DFT results

- cubic Al2CoRu (Fm-3m): WC (remark: doubtful) average DOS within approximately ±0.2 eV of the Fermi level 0.534 states/eV per atom
- rhombohedral ZnCl2 (R-3m): PBE+D3(BJ) (remark: without LO-TO splitting) highest phonon wavenumber at q = 0 (without LO–TO splitting) 253 cm-1
- monoclinic TiZr2N3 (P2/m): rSCAN average DOS within approximately ±0.4 eV of the Fermi level 0.390 states/eV per atom
- trigonal GaIn2As2Sb (P-3m1): DFT-PBE average volume per atom 24 Å^3/atom
- triclinic H12CuSnN2O6 (P-1), (100)-plane biaxial strain: -1.5%: MS2 (remark: doubtful) electron effective mass m* 3.79 m0
- cubic GaP, (001)-plane biaxial strain: -3%: HSE06@PBE calculated band gap 2.0 eV; vs expt.: unstrained GaP (zincblende, F-43m): band gap = 2.27 eV (300 K, indirect)
- Sc2AlRuO6 (R3): rSCAN net magnetic moment μ 0.1 μB per atom
- trigonal Sb6TeSe5 (P3m1): optB88-vdW lowest optical-branch frequency at the BZ center (negative for an imaginary mode) 18.69 cm-1
- hexagonal La2SSe2 (P-6m2), (10-10)-plane biaxial strain: +2.4%: DFT-r2SCAN calculated band gap 1.6 eV
- orthorhombic EuMg3Ge3 (Cmcm): PBE+U E_f -0.4 eV atom⁻¹
- rhombohedral Al4NiRu (R-3m): DFT-PBE E_f -0.4 eV atom⁻¹
- monoclinic NiFeSb6 (C2/m): DFT-PBE lattice constant a 12.92 Å, cell parameter along the b axis 9.152 Å, cell length c 9.149 Å, conventional unit cell angle β 134.9 °
- hexagonal AlInZn2O5 (P63/mmc), (0001)-plane biaxial strain: -1%: DFT-r2SCAN ΔE vs. the undeformed cell 2.126 meV per atom, direction-averaged in-plane stress σip (positive for tension) -3.051 GPa
- orthorhombic RhRu11 (Amm2), (010)-plane biaxial strain: +1.2%: DFT-r2SCAN maximum first-shell Rh–neighbour separation r_max 2.753 Å, out-of-plane strain normal to (010) -0.716 %
- rhombohedral Mo3Hf2C5 (R-3m), (0001)-plane biaxial strain: +2%: DFT-PBEsol lattice constant a 3.181 Å, cell length c 37.75 Å, ρ_calc 10.62 g/cm3, mean nearest-neighbor separation 2.207 Å, shortest bond length from C to its first coordination sphere 2.160 Å, maximum first-shell C–neighbour separation r_max 2.281 Å
- rhombohedral NbZrH4 (R-3m): PET-OMat-S (machine-learned potential) bulk modulus B0 146 GPa
- rhombohedral Mn3Cs2GeF12 (R-3m): DFT-r2SCAN net magnetic moment μ 0.3 μB per atom
- trigonal AlBN2 (P3m1), (0001)-plane biaxial strain: -4.5%: HSE06@PBE calculated smallest valence-to-conduction band gap at the same k-point 5.669 eV
- rhombohedral Ti2CN (R-3m), using the Zr2CN cell parameters: DFT (LDA) average DOS within approximately ±0.2 eV of the Fermi level 0.474 states/eV per atom, average vF 4.432 10⁵ m/s
- CsCl-type RbBr (Pm-3m), +1.5% uniaxial strain along [110]: PW91 (remark: doubtful) hole conductivity effective mass (directional harmonic mean) 1.138 m0
- monoclinic CoMn5O8 (C2/m): DFT-r2SCAN largest single-site spin moment (m_max) 4.460 μ_B
- monoclinic VHfO4 (Pc), 4 GPa: DFT-PBEsol net magnetic moment μ 0.2 μB per atom
- K2CoNiF6 (P4/mmm): WC (remark: doubtful: a missing or small moment may come from starting with too little spin, or none) average volume per atom 12 Å^3/atom
- cubic PbSnSr2O6 (Fm-3m): PBE0 calculated smallest valence-to-conduction band gap at the same k-point 2.046 eV
- γ-GaSe: r2SCAN+D3(BJ)-ATM calculated band gap 1.5 eV; vs expt.: band gap = 2.0 eV
- ilmenite-type TiZnO3: HSEsol calculated smallest valence-to-conduction band gap at the same k-point 4.696 eV; vs expt.: band gap = 3.06 eV
- tetragonal InScN2 (P4/mmm): DFT-r2SCAN E_f -1.0 eV atom⁻¹
- Pt2SnS6, freestanding sheet: DFT-HSE06 electron affinity (EA) 4.4 eV
- CdF2, freestanding sheet, biaxially strained in plane by +2%: DFT-PBE calculated band gap 3.8 eV
- In3As2Sb (P1): PBEsol+D3 (remark: doubtful: it includes the strain energy of another functional's geometry) E_f -0.1 eV atom⁻¹
- pyrochlore TaAgO3: DFT-PBE average volume per atom 15 Å^3/atom; vs expt.: TaAgO3 (R3c): volume = 12.10 Å³/atom (diffraction)
- hexagonal Zr3Si3N8 (P-6): DFT-PBEsol (remark: without LO-TO splitting) highest phonon wavenumber at q = 0 (without LO–TO splitting) 951 cm-1